In the lab, SiO2 (C2/c) shows a volume of 11.38 Å³/atom (diffraction). When coesite (silicon(IV) oxide) in C2/c, #15 is calculated with SevenNet-0 (machine-learned potential), the atomic volume is 11.9 Å³/atom.
In experiments on unstrained Na2CO3 (C2/m), the volume is 11.52 Å³/atom (diffraction). When disodium carbonate in P6_3/mmc, #194 (-1.5% biaxial strain in the (0001) plane) is calculated with DFT-PBEsol, the atomic volume is 12.1 Å³/atom.
When LiGe2P3 in Imm2, #44 is calculated with DFT (LDA), the atomic volume is 19.9 Å³/atom.
We ran PET-OMat-S (machine-learned potential) on Ni6PtPd in Fm-3m, #225 and found that its atomic volume is 12.1 Å³/atom.
When MnFe14Al in Cmmm (+0.5% uniaxial strain along [001]) is calculated with MACE-MPA-0 (machine-learned potential), the atomic volume is 11.8 Å³/atom.
Measurements on Se (P21/c) at ambient pressure find a volume of 29.25 Å³/atom (150 K, diffraction). We ran PBEsol+D3(BJ) on elemental selenium in R-3m, #166 (at 4 GPa) and found that its atomic volume is 20.5 Å³/atom.
When YBiO2Se in Cmcm is calculated with PET-OMAD-S (machine-learned potential), the atomic volume is 17.5 Å³/atom.
We ran DFT (r2SCAN) on Ga3InN2As2 in Pm, #6 and found that its atomic volume is 17.3 Å³/atom.
Experiment gives CdVO3 (Pnma) a volume of 13.39 Å³/atom (diffraction). We ran MACE-MPA-0 (machine-learned potential) on CdVO3 in I4/mcm and found that its atomic volume is 11.3 Å³/atom.
We ran hybrid DFT (HSE06) on TaTi6 in I4/mmm, #139 and found that its atomic volume is 17.5 Å³/atom.
We ran SG4 on CsVN2 in Fd-3m, #227 and found that its atomic volume is 17.8 Å³/atom.
When Ru2Al3 in I4/mmm, #139 (+0.75% uniaxial strain along [100]) is calculated with DFT-PBEsol, the atomic volume is 13.5 Å³/atom.
When Pb5CdSeTe5 in P3m1, #156 (-1.6% biaxial strain in the (0001) plane) is calculated with hybrid DFT (HSE06), the atomic volume is 32.0 Å³/atom.
We ran rev-vdW-DF2 on PtTaCl6 in C2/m, #12 and found that its atomic volume is 24.5 Å³/atom.
When YAuSn2S4 in P2/m, #10 is calculated with SevenNet-l3i5 (machine-learned potential), the atomic volume is 23.3 Å³/atom.
When Ag2MnWO6 in R3, #146 is calculated with DFT-PBEsol, the atomic volume is 12.2 Å³/atom.
We ran DFT-PBEsol on HfZrSn2As2 in Ima2, #46 and found that its atomic volume is 21.0 Å³/atom.
As measured, C22H10Cl4N2 (P-1) at ambient pressure has a volume of 12.57 Å³/atom (174 K, diffraction). We ran BEEF-vdW on C22H10Cl4N2 in P-1, #2 (at 6 GPa) and found that its atomic volume is 10.2 Å³/atom.
We ran DFT (r2SCAN) on NaLi3ZrSe2S2 in Cmm2, #35 and found that its atomic volume is 26.0 Å³/atom.
Experiment gives Ni (Fm-3m) a volume of 10.94 Å³/atom (293 K, diffraction). We ran SevenNet-l3i5 (machine-learned potential) on hcp Ni in P63/mmc and found that its atomic volume is 10.8 Å³/atom.
We ran DFT-PBEsol on VMn3Se6 in R-3, #148 and found that its atomic volume is 17.8 Å³/atom.
We ran DFT (r2SCAN) on InGa4N4Sb in Cm, #8 and found that its atomic volume is 14.8 Å³/atom.
We ran vdW-DF-C09 on Ca4RhAg3 in R-3m, #166 and found that its atomic volume is 22.6 Å³/atom.
We ran DFT-PBEsol on Sr2Ca2SiGe in Imma and found that its atomic volume is 30.6 Å³/atom.
When Ru3OsTe4Se4 in C2/m, #12 (-0.75% uniaxial strain along [100]) is calculated with DFT (r2SCAN), the atomic volume is 21.0 Å³/atom.
When CdHgSSe in Ima2, #46 is calculated with DFT (r2SCAN), the atomic volume is 27.5 Å³/atom.
When TaVSe4 in P2/m, #10 is calculated with r2SCAN+D3(BJ), the atomic volume is 21.7 Å³/atom.
We ran HSE06+D3 on C4H9PO4Te in Pc, #7 and found that its atomic volume is 12.0 Å³/atom.
We ran rev-vdW-DF2 on Li2SnBr6 in P-31m, #162 and found that its atomic volume is 27.0 Å³/atom.
When CaZrN2 in I4_1/amd, #141 is calculated with HSE12s, the atomic volume is 13.0 Å³/atom.
When unstrained IrSn2 (Fm-3m) is measured, the volume is 21.22 Å³/atom (diffraction). When IrSn2 in Fm-3m, #225 (+1.5% biaxial strain in the (110) plane) is calculated with DFT-PBEsol, the atomic volume is 21.4 Å³/atom.
We ran MACE-MPA-0 (machine-learned potential) on Y2CuAgSe4 in Pm, #6 and found that its atomic volume is 25.2 Å³/atom.